Computed values

When orthorhombic Al4BSb5 [Imm2] is calculated with PET-MAD-S 1.6+D3(BJ) (machine-learned potential), the incompressibility is 60 GPa.

We ran GGA-PBE on KNa3Te2 [P-4m2] and found that its ε∞ (isotropic average) is 4.135 and its directionally averaged long-wavelength refractive index is 2.033.

We ran GGA-PBE on monoclinic AgTi [C2/m] and found that its density is 7.494 g cm⁻³, its average distance from each atom to its closest neighbor is 2.809 Å, its a-axis lattice constant is 10.49 Å, its unit cell dimension b is 2.882 Å, its c lattice constant is 5.136 Å and its angle β between the conventional lattice vectors a and c is 117.2 degrees.

We ran GGA-PBEsol on tetragonal ordered Si0.25Ge0.75 [P-4m2] and found that its Debye temperature from elastic constants is 395.4 K.

When monoclinic ordered NiGe0.5Si0.5(001) surface [P2_1/m] (17.3 Å thick film) is calculated with PET-OMat-S (machine-learned potential), the surface energy per unit area is 1.2 J/m^2.

We ran LDA on monoclinic Bi3SbS2Te4(010) surface [Cm] (6.3 Å thick film) and found that its average distance from each atom to its closest neighbor is 2.731 Å, its film thickness (nucleus to nucleus) is 6.908 Å and its min. internuclear distance is 2.359 Å.

We ran GGA-PBE on monoclinic In3As2Sb [Pm] and found that its a-axis lattice constant is 7.775 Å, its unit cell dimension b is 4.480 Å and its c lattice constant is 10.96 Å.

We ran PBE+D3(BJ) on a sheet of Ge2P2Te [P-3m1] (3 layers) and found that its workfunction is 5.0 eV.

We ran GGA-PBEsol on Cu substituting for Ni in YNi2B2C [I4/mmm] (25% Cu) and found that its a-axis lattice constant is 3.504 Å, its c lattice constant is 10.48 Å, its mean dopant-site bond length (CN = 4) is 2.141 Å and its volumetric strain based on volume per atom is 1.626 %.

When cubic copper aluminate [Fd-3m] is calculated with r²SCAN (remark: doubtful: the average over energy may be far from the value at the Fermi level itself, and can even change the other way), the DOS near EF (about ±0.4 eV) is 0.413 states/eV per atom and the spin polarization ratio near the Fermi energy is -97.68 %.

We ran r2SCAN+D3(BJ) on NbMoS2Se2 [P3m1] and found that its a-axis lattice constant is 3.315 Å and its c lattice constant is 12.53 Å.

When orthorhombic bismuth selenoiodide(010) surface [Pnma] (4.2 Å thick film) is calculated with LDA, the CBM depth below vacuum is 4.3 eV. Experiment gives BiSeI (Pnma) an electron affinity of 4.1 eV (film, UPS ionisation energy minus the measured optical gap).

We ran GGA-PBEsol on triclinic Al4Ga2P2Sb3As [P1] (remark: doubtful) and found that its directionally averaged hole effective mass (harmonic mean) is 0.185 mₑ.

When a neutral F interstitial in NaH2AlCO5 [Imma] (40-atom cell) is calculated with LDA, the largest displacement of a host atom is 0.642 Å.

We ran PET-OMat-S (machine-learned potential) on Pd2BC2 [I4/mmm] and found that its ΔHf is 0.7 eV atom⁻¹.

We ran GGA-PBE on orthorhombic RuWO4 [Cmmm] and found that its DOS near EF (about ±0.4 eV) is 0.496 states/eV per atom, its Voigt–Reuss–Hill shear modulus is 103.5 GPa, its isotropic Young's modulus in the Voigt–Reuss–Hill (VRH) scheme is 273.1 GPa and its νH is 0.319.

We ran r²SCAN on orthorhombic ordered W0.8Mo0.2(010) surface [Fmmm] (6.7 Å thick film) and found that its DOS near EF (about ±0.2 eV) is 0.850 states/eV per atom.

We ran GGA-PBEsol on monoclinic InAg(100) surface [C2/m] (9.6 Å thick film) and found that its calculated bandgap energy is 0.0 eV.

We ran HSE06 on SiSeS [I212121] (remark: doubtful: it includes the strain energy of another functional's geometry) and found that its enthalpy of mixing ΔH_mix from the I-42d end members SiS2 and SiSe2 is 7.250 meV atom⁻¹.

We ran GGA-PBEsol on B1 gallium nitride and found that its largest normal-mode wavenumber at the simulation cell's Brillouin-zone center is 566.9 cm-1.

We ran r²SCAN on orthorhombic TiGeSi [Fdd2] and found that its DOS near EF (about ±0.2 eV) is 0.344 states/eV per atom.

We ran GGA-PBE on rhombohedral ordered AlP0.5As0.5 [R3m] and found that its atomic volume is 22 Å^3/atom.

We ran LDA on tetragonal Ni2Pt(100) surface [I4/mmm] (4.0 Å thick film) (remark: doubtful: the cell's symmetry or starting geometry may have kept it from a lower structure) and found that its net spin moment is 0.6 μB/atom.

We ran GGA-PBEsol on the (10-11) surface of GaInO3 [R-3] (8.6 Å film) and found that its calculated bandgap energy is 1.2 eV. Experiment gives bulk GaInO3 (β-Ga2O3 type, C2/m) a band gap of 3.3 eV (approximate).